Calculated properties

1. monoclinic Ti3Nb2Mo (#11): r2SCAN meta-GGA V/N 17.0 Å^3/atom
2. trigonal Y3Cu2Ga (#164): r2SCAN meta-GGA V/N 21.6 Å^3/atom
3. monoclinic Mg2BN2Br (#15): r2SCAN meta-GGA V/N 15.4 Å^3/atom
4. tetragonal In2SiTe (#122): r2SCAN meta-GGA V/N 32.0 Å^3/atom
5. monoclinic Ba2AlH7 (#15): r²SCAN+rVV10 V/N 13.8 Å^3/atom [experiment: volume 14.09 Å³/atom (diffraction)]
6. monoclinic CsSnCl3 (P21/c): r²SCAN+rVV10 V/N 33.1 Å^3/atom [experiment: volume 34.30 Å³/atom (diffraction)]
7. monoclinic Ta3WMo (#12): r2SCAN meta-GGA V/N 17.0 Å^3/atom
8. rhombohedral Na6Ag7 (#166): r2SCAN meta-GGA V/N 21.9 Å^3/atom
9. chalcopyrite BeSiAs2 (#122): r2SCAN meta-GGA V/N 19.0 Å^3/atom
10. monoclinic YAu3Ga2 (#12): r2SCAN meta-GGA V/N 18.9 Å^3/atom
11. orthorhombic KCu2NbSe4 (#40): r²SCANh V/N 26.3 Å^3/atom [experiment: volume 25.42 Å³/atom (diffraction)]
12. hexagonal CaZnSn (#194): r2SCAN meta-GGA V/N 25.1 Å^3/atom [experiment: CaZnSn (P63mc): volume 23.86 Å³/atom (diffraction)]
13. orthorhombic GdFeSb3 (#57): r2SCAN meta-GGA V/N 24.1 Å^3/atom [experiment: volume 23.07 Å³/atom (298 K, diffraction)]
14. NaB3S5 (Pna21): r²SCAN+rVV10 V/N 18.7 Å^3/atom
15. GaAlSeS2 (Cmc21): HSE06+D3 V/N 19.8 Å^3/atom
16. TiWP2 (Imm2): r2SCAN meta-GGA V/N 14.7 Å^3/atom
17. rhombohedral BaSn3S4 (#166): r²SCAN+rVV10 V/N 26.4 Å^3/atom
18. tetragonal LaNbSi (#129), spin-paired calculation: r2SCAN meta-GGA V/N 23.2 Å^3/atom
19. Sr4Zn3GaH4 (Pmm2): r2SCAN meta-GGA V/N 21.8 Å^3/atom
20. trigonal CsTa(PO4)2 (#164): r2SCAN meta-GGA V/N 17.3 Å^3/atom
21. Rb2LiSbCl6 (Fm-3m): r2SCAN meta-GGA V/N 28.0 Å^3/atom
22. trigonal AlIr2O6 (#150): r2SCAN meta-GGA V/N 9.9 Å^3/atom
23. diamond cubic silicon (#227): HSE06 hybrid DFT V/N 20.1 Å^3/atom [experiment: volume 20.02 Å³/atom (diffraction)]
24. CoAs (P63/mmc): r²SCAN+rVV10 V/N 13.3 Å^3/atom [experiment: CoAs (Cmcm): volume 13.43 Å³/atom (diffraction)]